DFT results

ordered Mg0.6Zn0.4O (R-3m) (+0.8% isotropic strain within the (0001) plane) was studied in r2SCAN meta-GGA, where its E_strained − E_unstrained equals 1.362 meV/atom and its mean in-plane stress (negative in compression) equals 3.054 GPa.
Hf1 Se10 V4 (P-3m1) was studied in r2SCAN+rVV10, where its calculated density equals 6.087 g/cm³, its avg. NN distance rNN equals 2.533 Å, its lattice parameter a equals 3.502 Å, its lattice parameter c equals 30.11 Å and its average V-site bond length (6 nearest neighbors) equals 2.512 Å.
B1 Cu6 Mg2 (Fm-3m) was studied in HSE06 hybrid DFT, where its cell volume per atom equals 12.9 Å³ per atom.
Ga1 N1 V2 Zr1 (Cmcm) was studied in vdW-DF-cx (remark: doubtful: it includes the strain energy of another functional's geometry), where its ΔE_mix vs. Cmcm Zr3GaN and Cmcm V3GaN equals 77.34 meV/atom.
S3 Se1 Te1 Zn5 (Imm2) was studied in HSE06 hybrid DFT, where its E_form equals -0.85 eV atom⁻¹.
Ga2 Ru1 (P4/mmm) was studied in PET-OMat-S (machine-learned potential), where its ΘD (elastic) equals 368.1 K. In the lab, Ga2 Ru1 (orthorhombic TiSi2 type, Fddd) shows a Debye temperature of 450 K (ceramic, from elastic constants, ultrasonic pulse echo).
Within SevenNet-l3i5 (machine-learned potential), ordered In0.25Al0.75P (Pmm2) (in the InAl3As4 lattice) (remark: without LO-TO splitting) is found to have a highest Γ-point phonon frequency of 353 cm⁻¹.
In4PAsSb2 (R3m) (at 1 GPa) was studied in r2SCAN meta-GGA, where its cell volume per atom equals 30.5 Å³ per atom.